{"compound": "Sn3Si5C3Ge5", "space_group": "Pm", "system": "P-for-Ge substitution (site 1 of 5), 1 in 10", "method": "DFT-HSE06", "substitution energy E_sub [eV]": -0.16}
{"compound": "Hf23WO6", "space_group": "C2", "method": "DFT-PBEsol", "lattice parameter a [angstrom]": 11.88, "cell parameter along the b axis [angstrom]": 11.03, "c [angstrom]": 8.102}
{"compound": "Nb3Al2", "space_group": "P4/mbm", "system": "(100) face, 7.0 Å film", "method": "HSE12s", "workfunction [eV]": 4.17}
{"compound": "La2Zn3Ga4Sn", "space_group": "C222", "system": "Li-for-Ga substitution (site 2 of 3), 1 in 12", "method": "DFT-HSE06", "substitution energy E_sub [eV]": 0.26}
{"compound": "Rh4Ni3Ge", "space_group": "I4/mmm", "method": "DFT-r2SCAN", "remark": "doubtful", "lowest zone-centre optic mode frequency (negative when imaginary) [cm^-1]": 108.6}
{"compound": "Sc4TiSb5", "space_group": "I4/mmm", "method": "PET-OMat-S (machine-learned potential)", "formation energy [eV atom⁻¹]": -0.80}
{"compound": "Mg3ZnAl", "space_group": "C2/m", "system": "(001) face, 8.3 Å film", "method": "DFT-PBEsol", "electronic DOS in a window of about ±0.2 eV centered on the Fermi energy [states/eV per atom]": 0.418}
{"compound": "Ru2CoNiAl4", "space_group": "I4/mmm", "system": "(100) surface, 6.2 Å film", "method": "DFT-r2SCAN", "mean nearest-neighbour distance [angstrom]": 2.480, "z_max − z_min of the slab's atomic positions [angstrom]": 4.200, "shortest interatomic distance [angstrom]": 2.406}
{"compound": "HfZr3NbN5", "space_group": "I4mm", "system": "neutral C in an interstitial position, 50-atom cell, from the pure elements", "method": "r²SCAN+SOC", "remark": "doubtful: it includes the strain energy of another functional's geometry", "defect formation enthalpy ΔHf [eV]": 5.60}
{"compound": "Rb2Ag2ZrS2Se2", "space_group": "C2", "method": "DFT-HSE06", "calculated largest energy gap near the Fermi level [eV]": 2.703, "calculated HOMO-LUMO energy gap ΔEHL [eV]": 2.703}
{"compound": "Cu2AlGaSeTe3", "space_group": "Cm", "method": "sX-LDA", "remark": "doubtful: it includes the strain energy of another functional's geometry", "formation energy referenced to the Cm phases of Cu2Ga2SeTe3 and Cu2Al2SeTe3 [meV per atom]": -2.166}
{"compound": "RbAmCO5", "space_group": "P63/mmc", "method": "PBEsol+U", "remark": "doubtful", "electronic DOS in a window of about ±0.4 eV centered on the Fermi energy [states/eV per atom]": 0.036, "spin polarization near the Fermi level [%]": 100}
{"compound": "LaZr2Sn", "space_group": "Cmcm", "system": "(001) face, 8.8 Å film", "method": "DFT-PBEsol", "mean nearest-neighbour distance [angstrom]": 3.039, "z_max − z_min of the slab's atomic positions [angstrom]": 6.770, "shortest interatomic distance [angstrom]": 2.954}
{"compound": "LaAu2ZnGa2", "space_group": "P-3m1", "system": "(11-20) face, 4.4 Å film", "method": "HSEsol", "workfunction [eV]": 4.26}
{"compound": "MnFe3CoNi", "space_group": "P4mm", "system": "(110) face, 3.5 Å film", "method": "DFT-HSE06", "remark": "doubtful", "spin polarization near the Fermi level [%]": -26.90}
{"compound": "HfNi4Si2", "space_group": "P42/mnm", "system": "Sn-for-Si substitution, 1 in 8", "method": "GAM", "electronic DOS in a window of about ±0.4 eV centered on the Fermi energy [states/eV per atom]": 0.751}
{"compound": "wurtzite-stannite Cu2HgGeS4", "system": "Sn-for-Ge substitution, 1 in 4", "observed": "undoped Cu2HgGeS4 (high-temperature orthorhombic, Pmn21): band gap = 1.6 eV", "method": "vdW-DF", "calculated largest energy gap near the Fermi level [eV]": 0.252, "calculated HOMO-LUMO energy gap ΔEHL [eV]": 0.252}
{"compound": "CaB2NbO6", "space_group": "R-3", "system": "neutral Nb-site vacancy, 40-atom cell", "method": "DFT-HSE06", "electronic DOS in a window of about ±0.4 eV centered on the Fermi energy [states/eV per atom]": 0.248}
{"compound": "La3P2S", "space_group": "P-3m1", "method": "r²SCAN+SOC", "volume per atom [Å³ per atom]": 27.2}
{"compound": "NbMo2ReS8", "space_group": "Pmm2", "system": "neutral Nb-on-Mo antisite defect (site 1 of 2), 24-atom cell", "method": "r²SCAN+D3(BJ)", "mean outward relaxation of the nearest neighbours around the defect [angstrom]": 0.042, "largest atomic shift in the host crystal [angstrom]": 0.051}
{"compound": "W2Pt4Ni3", "space_group": "C2/m", "method": "DFT-r2SCAN", "lattice parameter a [angstrom]": 8.612, "cell parameter along the b axis [angstrom]": 3.785, "c [angstrom]": 7.993, "theoretical density [g/cc]": 17.84, "mean nearest-neighbour distance [angstrom]": 2.597, "β (conventional cell) [degrees]": 108.9}
{"compound": "Ni4RhAl5", "space_group": "P4/mmm", "method": "MACE-MPA-0 (machine-learned potential)", "volume per atom [Å³ per atom]": 12.3}
{"compound": "AlB2-type BaGa2", "space_group": "P6/mmm", "system": "(11-20) face, 8.7 Å film", "method": "DFT-r2SCAN", "remark": "doubtful", "electronic DOS in a window of about ±0.2 eV centered on the Fermi energy [states/eV per atom]": 0.591}
{"compound": "Ba3Au", "space_group": "Cmcm", "system": "(110) face, 12.6 Å film", "method": "PET-OMAD-S (machine-learned potential)", "surface formation energy [J m-2]": 0.35}
{"compound": "TiAl5", "space_group": "Cmmm", "system": "(100) face, 7.9 Å film", "method": "DFT (LDA)", "remark": "doubtful: it includes the strain energy of another functional's geometry", "surface formation energy [J m-2]": 1.49}
{"compound": "TaMoS2Se2", "space_group": "P3m1", "system": "I-for-Se substitution (site 1 of 4), 1 in 12", "method": "PET-MAD-S 1.6 (machine-learned potential)", "remark": "doubtful: it includes the strain energy of another functional's geometry", "substitution energy E_sub [eV]": 1.45}
{"compound": "Co3Pd", "space_group": "I4/mmm", "system": "(100) face, 3.6 Å film", "method": "MEAM (force field)", "surface formation energy [J m-2]": 2.08}
{"compound": "MnFeNi5Ga", "space_group": "Amm2", "method": "DFT (LDA)", "net spin moment [μB/atom]": 0.86}
{"compound": "Mg2B", "space_group": "C2/m", "system": "(010) surface, 9.4 Å film", "method": "DFT-PBEsol", "workfunction [eV]": 3.78}
{"compound": "Y2PdSe", "space_group": "R-3m", "system": "(11-20) face, 7.9 Å film", "method": "DFT-HSE06", "remark": "doubtful: it includes the strain energy of another functional's geometry", "surface formation energy [J m-2]": 0.92}
{"compound": "La4Rh3", "space_group": "I-43d", "observed": "a = 8.961 Å (diffraction)", "method": "DFT-r2SCAN", "lattice parameter a [angstrom]": 8.989}
{"compound": "MgRh3B", "space_group": "C2", "system": "Zn-for-Mg substitution, 1 in 6", "method": "DFT-HSE06", "substitution energy E_sub [eV]": 0.63}